Simulation summary

compound	symmetry	system	method	remark	volume per atom [A^3/atom]	experimental value
C4H4Cl2	P-1	at 1.5 GPa	rVV10	-	11.7	-
orthorhombic V4Pd	Fmmm, no. 69	pressure: 12 GPa	SevenNet-l3i5 (machine-learned potential)	-	13.2	-
cubic MgFeIrSn	F-43m, no. 216	-	rSCAN	-	15.7	-
hexagonal Pt6HfGe4	P-6m2, no. 187	-	r²SCAN	-	16.4	-
orthorhombic Ga5InN6	Pmm2, no. 25	-	r²SCAN	-	12.1	-
orthorhombic SrMgSn2Se4	Cmmm, no. 65	biaxially strained by +3% in the (100) plane	r²SCAN	-	27.5	-
monoclinic In4SiO8	C2/m, no. 12	pressure: 4 GPa	PBEsol	-	12.3	-
MgGeBi2	P4/mmm	-	PET-OMat-S (machine-learned potential)	-	26.7	-
orthorhombic lithium aluminum diselenide (LiAlSe2)	Fdd2, no. 43	-	LDA	-	22.2	-
trigonal Al3P2As	P3m1, no. 156	pressure: 1 GPa	PET-MAD-S 1.6 (machine-learned potential)	-	21.0	-
Hf3ZrSe3Te5	P3m1	at 3 GPa	r²SCAN+D3(BJ)	-	26.4	-
orthorhombic Pd6AgAl2	Fmmm, no. 69	-	HSE12	-	14.8	-
tetragonal BaPd2Sb2	I4/mmm, no. 139	-	LDA	-	23.8	-
trigonal CuGeF6	P-31c, no. 163	-	PBEsol	-	11.4	-
orthorhombic CoPtSn8	C222, no. 21	-	r²SCAN	-	22.9	-
rhombohedral Co2Sn3	R-3c, no. 167	-	PBEsol	-	18.7	-
tetragonal Zr4W	I4/m, no. 87	-	r²SCAN	-	21.6	-
rhombohedral Fe6IrGa	R-3m, no. 166	-	HSE12	-	13.2	-
triclinic C4H6Cl10Ge4	P-1, no. 2	-	SevenNet-l3i5+D3(BJ) (machine-learned potential)	-	19.4	-
tetragonal FePdAl2	P4/mmm, no. 123	-	r²SCAN	-	12.7	-
hexagonal ScAuGa	P-62m, no. 189	-	HSE12s	-	18.3	-
trigonal WTi2S2Se4	P3m1, no. 156	biaxially strained by -3% in the (0001) plane	PET-OMat-S+D3(BJ) (machine-learned potential)	-	19.4	-
anorpiment (arsenious sulfide)	-	pressure: 1 GPa	PBEsol+D3(BJ)	doubtful: it relaxed to a cell whose proportions differ from the given one's by over 8%	20.5	As2S3 (P-1) at ambient pressure: volume = 24.42 Å³/atom (diffraction)
triclinic C4H8N10S8	P-1, no. 2	-	r²SCAN+D3(BJ)	-	13.5	-